Computed values

PtPdGeSi (Pmn21) by MACE-MPA-0 (machine-learned potential) -> atomic volume 15.7 A^3/atom
CdGeN2 (R3m) by GGA-PBE -> atomic volume 14.1 A^3/atom
2H-ZnSe by Stillinger-Weber (force field) -> atomic volume 22.8 A^3/atom [expt.: volume = 22.39 Å³/atom (diffraction)]
InSbSeTe2 (R3m) by DFT-LDA -> atomic volume 28.7 A^3/atom
Bi4S3Te3 (C2/m) by PBE+D3(BJ) -> atomic volume 30.2 A^3/atom
Na2LiGaAs2 (Cmce) by GGA-PBE -> atomic volume 21.3 A^3/atom [expt.: volume = 20.82 Å³/atom (diffraction)]
MgHgZn2O4 (P3m1) by GGA-PBE -> atomic volume 13.6 A^3/atom
β-Si3N4 by non-SCC DFTB (tight binding) -> atomic volume 10.5 A^3/atom [expt.: volume = 10.40 Å³/atom (295 K, diffraction)]